## monoclinic Cl9 Cs4 In2 Se1 in Cm, #8, distant dopant pair
TASK results
calculated widest gap near the Fermi level: 1.702 eV
calculated gap between filled and empty levels: 1.003 eV

## tetragonal B1 Cu1 S2 in I4̄2d, #122
DD-PBE0 results
calculated widest gap near the Fermi level: 2.623 eV
calculated gap between filled and empty levels: 2.623 eV
experimental value: band gap 3.61 eV (powder, UV-Vis diffuse reflectance)

## tetragonal As1 Ga1 In2 P2 in I4̄m2, #119
DFT-HSE06 results
calculated widest gap near the Fermi level: 1.189 eV
calculated gap between filled and empty levels: 1.189 eV

## monoclinic ordered InSe₀.₇₅S₀.₂₅ in Pm, #6, neutral vacancy on the sulfur sublattice, cell size N_atoms = 32
HSE06+D3(BJ) results
calculated widest gap near the Fermi level: 1.093 eV
calculated gap between filled and empty levels: 1.093 eV

## monoclinic Mo4 S5 Se1 Te2 in Pm, #6, neutral lithium interstitial, cell size N_atoms = 24
HSE06+D3(BJ) results
calculated widest gap near the Fermi level: 0.900 eV
calculated gap between filled and empty levels: 0.000 eV

## 8H-silicon carbide, zinc atom occupying a silicon lattice site (site 4 of 4), dopant: Zn, 3.12%
DD-r2SCANH results
remark: doubtful
calculated widest gap near the Fermi level: 1.433 eV
net spin moment of the cell: 0.500 μB
largest spin moment on one atom: 0.096 μB
experimental value: undoped SiC (8H, P63mc): band gap 2.86 eV (indirect, exciton gap)

## triclinic Cu3 Nb2 O8 in P1̄, #2, chlorine atom occupying an oxygen lattice site (site 3 of 4), dopant: Cl, 6.25%
DFT-r2SCAN results
remark: not the ground state
calculated widest gap near the Fermi level: 0.954 eV
calculated gap between filled and empty levels: 0.000 eV
experimental value: Cu3 Nb2 O8 (P-1): band gap 2.5 eV (film, 145 nm, 295 K, UV-vis absorption edge)

## stannite CZGS, silver atom occupying a zinc lattice site, 1 of 5 replaced
DFT-HSE06 results
calculated widest gap near the Fermi level: 1.724 eV
calculated gap between filled and empty levels: 0.000 eV
experimental value: undoped Cu2ZnGeS4 (stannite, I-42m): band gap 2.25 eV (300 K, direct)

## trigonal Ag3 Rb1 Te2 in P3̄m1, #164, neutral lithium interstitial, cell size N_atoms = 36
PBEsol+D3(BJ) results
calculated widest gap near the Fermi level: 1.539 eV
calculated gap between filled and empty levels: 0.000 eV

## MgScTaO5 in Amm2, F substituting for O (site 2 of 6), 1 in 30
DFT-HSE06 results
calculated widest gap near the Fermi level: 4.524 eV
calculated gap between filled and empty levels: 0.824 eV
net spin moment of the cell: 1 μB
largest spin moment on one atom: 0.327 μB

## hexagonal Al1 La3 Ni1 S7 in P6₃, #173, lithium atom occupying a nickel lattice site, 1 of 4 replaced
DFT-HSE06 results
remark: not the ground state
calculated widest gap near the Fermi level: 2.070 eV
calculated gap between filled and empty levels: 0.232 eV
net spin moment of the cell: 5 μB
largest spin moment on one atom: 1.483 μB

## tetragonal Mn1 Rh2 S4 in I4₁/amd, #141
DFT-HSE06 results
calculated widest gap near the Fermi level: 1.866 eV
calculated gap between filled and empty levels: 1.866 eV
largest spin moment on one atom: 4.355 μB